DFT results

r²SCAN run on monoclinic Cd2Zn4STe2Se3 (space group Cm, No. 8), -3% (001) biaxial strain finished: calculated lowest direct band-gap energy E_dir = 1.290 eV
AM05 run on tetragonal Sr2TeSe2 (space group I4/mmm, No. 139), at p = 2 GPa finished: volume = 28.7 Å³ per atom
RPA@PBEsol run on cubic CrRu3 (space group Pm-3m, No. 221) (remark: doubtful: it includes the strain energy of another functional's geometry) finished: ΔHf = 0.07 eV per atom
r²SCAN run on rhombohedral Bi6TeO12 (space group R-3, No. 148) finished: electron effective mass m* = 0.97 m0
SCAN run on L12 NbCo3 (space group Pm-3m), +1.6% uniaxial strain along [001], other dimensions held finished: D(E) averaged from about 0.2 eV below to about 0.2 eV above EF = 0.712 states/eV per atom, average Fermi velocity = 2.976 10⁵ m/s
vdW-DF3-opt2 run on Ba2Ag3Se2S2 (space group I4/mmm) (remark: doubtful: it includes the strain energy of another functional's geometry) finished: ΔHf = -1.01 eV per atom
GGA-PBEsol run on Rb2MnF6 (space group P63mc), spins ferromagnetic finished: largest local magnetic moment (spin contribution) = 2.377 μ_B
LDA run on Ni4In3Sn3Sb2 (space group R3m) finished: D(E) averaged from about 0.4 eV below to about 0.4 eV above EF = 0.417 states/eV per atom
MS-B86bl run on ZrNi2Sb (space group P63/mmc) finished: D(E) averaged from about 0.2 eV below to about 0.2 eV above EF = 0.707 states/eV per atom
r²SCAN run on Lu2AsTe (space group P-3m1) finished: D(E) averaged from about 0.4 eV below to about 0.4 eV above EF = 0.361 states/eV per atom, energy relative to the P63/mmc ordering = 102.6 meV atom⁻¹
CHGNet 0.3.0 (machine-learned potential) run on orthorhombic BaCr2O5 (space group Pmmn, No. 59) finished: volume = 15.3 Å³ per atom
r²SCAN run on monoclinic FeNi8Ag2 (space group C2/m, No. 12) finished: calculated VBM–CBM gap = 0.00 eV
HISS run on trigonal RuAl4Ni5 (space group P3m1, No. 156), fixed RuCo4Ni5 cell finished: D(E) averaged from about 0.2 eV below to about 0.2 eV above EF = 0.292 states/eV per atom, spin polarization near EF = -8.95 %, largest local magnetic moment (spin contribution) = 1.178 μ_B
r2SCAN+rVV10 run on CrNiF6 (space group R-3), -3% biaxial strain in the (0001) plane, other dimensions held finished: calculated VBM–CBM gap = 0.28 eV
r²SCAN run on orthorhombic SrCuSe2 (space group Cmcm, No. 63), -1.2% (001) biaxial strain finished: volume = 25.8 Å³ per atom
HSE run on SnVMoS6 (space group P3m1), at 3 GPa finished: calculated VBM–CBM gap = 0.00 eV
r²SCAN run on rhombohedral barium orthovanadate (Ba3V2O8) (space group R-3m, No. 166), +2% equibiaxial strain in (0001), other strain components zero finished: hole effective mass mh* harmonically averaged over directions = 2.386 m0, mean in-plane stress (negative in compression) = 3.010 GPa
AM05 run on monoclinic Cs2InSb (space group P21/m, No. 11), -0.5% uniaxial deformation along [010] finished: hole effective mass mh* harmonically averaged over directions = 0.940 m0, strain energy per atom = 0.095 meV atom⁻¹, uniaxial normal stress (compression negative) = -0.131 GPa
GGA-PBEsol run on C3NH5Cl, nanosheet (remark: doubtful: two programs disagree under PBEsol) finished: electron effective mass m* = 6.45 m0
SCAN run on monoclinic ScAl3BN5 (space group Cm, No. 8), fixed GaAl3BN5 cell finished: calculated VBM–CBM gap = 2.77 eV
HISS run on tetragonal titanium monoboride (TiB) (space group I41/amd, No. 141) finished: volume = 10.3 Å³ per atom [measured: TiB (Pnma): volume 10.67 Å³/atom (diffraction)]
PET-OMat-S (machine-learned potential) run on cubic Sn3CdS4 (space group P-43m, No. 215) finished: lowest Γ-point phonon frequency excluding acoustic modes (imaginary reported as negative) = -99.15 1/cm
GGA-PBEsol run on AlB2-type ZrB2 (space group P6/mmm), -2% uniaxial strain along [1-100] finished: volume = 9.9 Å³ per atom [measured: unstrained ZrB2 (P6/mmm): volume 10.18 Å³/atom (diffraction)]
r2SCANh run on tetragonal Na2MnSiSe4 (space group P-4, No. 81) finished: largest local magnetic moment (spin contribution) = 4.435 μ_B
GGA-PBEsol run on tetragonal Co4Pt5Cu (space group P4/mmm, No. 123) finished: a-axis lattice constant = 2.674 Å, c = 18.19 Å, D_calc = 16.28 g/cm^3, mean NN distance = 2.611 Å, shortest center-to-vertex distance in the Pt coordination polyhedron = 2.587 Å, maximum distance from Pt to its first-shell neighbors = 2.674 Å
MACE-MPA-0 (machine-learned potential) run on orthorhombic In2CuMnS4 (space group Amm2, No. 38) (remark: without LO-TO splitting) finished: highest optical phonon frequency at Γ = 290 1/cm
GGA-PBEsol run on wurtzite beryllia (space group P63mc, No. 186), -3.6% uniaxial deformation along [1-100] finished: electron effective mass m* = 0.60 m0
r²SCAN run on tetragonal ordered InAs0.875Sb0.125 (space group P-4m2, No. 115), +1.2% (001) biaxial strain finished: volume = 29.6 Å³ per atom
GGA-PBEsol run on CuZr2Sb3 (space group P-4m2), -1% biaxial strain in the (001) plane finished: D(E) averaged from about 0.2 eV below to about 0.2 eV above EF = 0.612 states/eV per atom, strain energy per atom = 2.474 meV atom⁻¹, mean in-plane stress (negative in compression) = -1.723 GPa
LDA run on tetragonal Ca3CuN2O (space group P4/mmm, No. 123) finished: ΔHf = -1.71 eV per atom
GGA-PBEsol run on tetragonal Mn2Ti2CSi2 (space group I4/mmm, No. 139) finished: D_calc = 5.256 g/cm^3, mean NN distance = 2.110 Å, a-axis lattice constant = 3.689 Å, c = 12.71 Å, mean first-shell distance at the Ti site = 2.160 Å
HSE run on tetragonal WCo3Si5 (space group I-4m2, No. 119) finished: ΔHf = -0.22 eV per atom